Calculated properties

formula, symmetry, case, experiment, method, remark, result
ordered Hf0.75Zr0.25Se2, "Pmmm, no. 47", -, -, r²SCAN, -, ΔHf -1.1 eV per atom
ordered GaScSe1.5Te1.5, "P2/m, no. 10", -, -, LDA, -, calculated energy band gap 0.0 eV
CaGe2O5, "P-1, no. 2", +3% isotropic strain within the (010) plane, -, HSE, -, calculated energy band gap 4.1 eV
Al3RuNb2, "P63/mmc, no. 194", -, -, mBEEF, -, DOS near EF (about ±0.4 eV) 0.626 states/eV per atom
ordered In0.5Ga0.5P0.5As0.5, "Cm, no. 8", -, -, PET-OMat-S (machine-learned potential), -, V/N 25 Å³ per atom
In2Al2SbAs3, Cmmm, -, -, r²SCAN+rVV10, -, DOS near EF (about ±0.2 eV) 0.435 states/eV per atom
Co2Cu3Ti5, "P3m1, no. 156", -, -, r²SCAN, -, V/N 14 Å³ per atom
Y4Co3Zn, Pmm2, "+1% biaxial strain in the (010) plane, other dimensions held", -, GGA-PBEsol, -, DOS near EF (about ±0.2 eV) 1.022 states/eV per atom; spin polarisation of the electronic states near the Fermi level -22.24 %; max. atomic spin moment ms 0.787 μ_B; energy difference ΔE with respect to the unstrained lattice 1.703 meV per atom; direction-averaged in-plane stress σip (positive for tension) 1.432 GPa
Ca3Re2O7, I4/mmm, -, -, PET-MAD-S 1.6 (machine-learned potential), -, elastic stiffness constant C44 23.30 GPa; Poisson's ratio (Voigt–Reuss–Hill average) 0.409; polycrystalline longitudinal elastic wave velocity vl 5.657 km/s; polycrystalline transverse sound velocity 2.219 km/s; Debye temperature derived from elastic moduli 322.8 K
Ni2Rh5Fe, "I4/mmm, no. 139", -, -, PET-OMat-S (machine-learned potential), without LO-TO splitting, highest-frequency Γ mode without LO–TO splitting 246 cm-1
TiHf2Te6, "C2/m, no. 12", +1% isotropic strain within the (100) plane, -, r²SCAN+D3(BJ), -, DOS near EF (about ±0.2 eV) 0.260 states/eV per atom; energy difference ΔE with respect to the unstrained lattice 0.786 meV per atom; direction-averaged in-plane stress σip (positive for tension) 0.444 GPa
GaLiSe2, "P-4m2, no. 115", -, GaLiSe2 (Pna21): volume = 22.98 Å³/atom (diffraction), r²SCAN, -, V/N 23 Å³ per atom
δ-Ni2Al3, "P-3m1, no. 164", strained +1.5% in shear between [1-100] and [0001], -, rMS-RPBEl, -, DOS near EF (about ±0.2 eV) 0.262 states/eV per atom; energy difference ΔE with respect to the unstrained lattice 0.851 meV per atom; tangential stress 1.359 GPa
C6H16O4P2, "P-1, no. 2", -, -, HSE06+D3(BJ), doubtful: it includes the strain energy of another functional's geometry, ΔHf -0.4 eV per atom
ScSe5, "Cmcm, no. 63", -, -, rev-vdW-DF2, -, DOS near EF (about ±0.4 eV) 0.401 states/eV per atom
cubic Hf3N4, "I-43d, no. 220", "under uniaxial strain of +2.4% in the [111] direction, other dimensions fixed", -, HISS, -, average electron effective mass 0.39 m0
BiZnAg, "C2/m, no. 12", +1.2% isotropic strain within the (010) plane, -, r²SCAN, -, d_max from Bi to its first coordination shell 3.923 Å; strain perpendicular to the (010) plane -0.893 %
antifluorite Rb2O, -, -, volume = 25.52 Å³/atom (diffraction), optB88-vdW, -, V/N 26 Å³ per atom
PtPd4Co2Mn, "Fmm2, no. 42", -, -, v2-sregTM, -, calculated energy band gap 0.0 eV
TiNb2AlC2, P63/mmc, +3.38% shear strain between [1-100] and [0001], -, HSE, -, calculated energy band gap 0.0 eV
NbV5Ta, "P-1, no. 2", external pressure of 10 GPa, -, r²SCAN, -, V/N 14 Å³ per atom
SnMnAgTlI6, "R3, no. 146", -, -, HSE, -, calculated energy band gap 2.5 eV
SnAg2BeS4, "I-42m, no. 121", -, -, r²SCAN, -, ΔHf -0.5 eV per atom
Mg4Au3, "I4/mmm, no. 139", +3.6% isotropic strain within the (110) plane, -, GGA-PBEsol, -, DOS near EF (about ±0.2 eV) 0.317 states/eV per atom; energy difference ΔE with respect to the unstrained lattice 21.04 meV per atom; direction-averaged in-plane stress σip (positive for tension) 4.676 GPa
FeNa6S4, "P63mc, no. 186", -, -, GGA-PBEsol, -, V/N 21 Å³ per atom
InSiO3, P-31m, -, -, G0W0+BSE, -, n_BSE(589 nm) 1.917
TaTcIrIn, P42/mmc, -, -, PET-OMAD-S (machine-learned potential), -, G_Hill 100.1 GPa; VRH Young's modulus 262.7 GPa; elastic stiffness constant C11 366.2 GPa; elastic stiffness constant C12 152.2 GPa; elastic stiffness constant C13 177.5 GPa; elastic stiffness constant C33 355.6 GPa
Hf2Ta5, "I4/mmm, no. 139", -, -, GGA-PBEsol, -, V/N 19 Å³ per atom
SrKCO3F, "P-6m2, no. 187", -, "a = 5.26, c = 4.696 Å", GGA-PBEsol, -, unit-cell edge length a 5.238 Å; cell parameter along the c axis 4.695 Å; calculated density 3.063 g cm⁻³; mean nearest-neighbor separation 1.829 Å; shortest F nearest-neighbour distance 2.347 Å; d_max from F to its first coordination shell 2.347 Å
Sb2SSe2, P-3m1, -, "Sb2SSe2 (alloy, Pnma): band gap = 1.25 eV (nanostructure, optical absorption)", r²SCAN+D3(BJ), -, calculated lowest direct band-gap energy E_dir 0.209 eV
ordered Mg0.5Zn0.25Hg0.25S0.25Se0.75, "Pm, no. 6", external pressure of 2 GPa, -, GGA-PBEsol, -, reciprocal of the direction-averaged inverse hole effective mass 0.262 m0
Ga2Pd3, "P-3m1, no. 164", in the unit cell of Au3Ga2, -, r²SCAN, -, DOS near EF (about ±0.2 eV) 0.550 states/eV per atom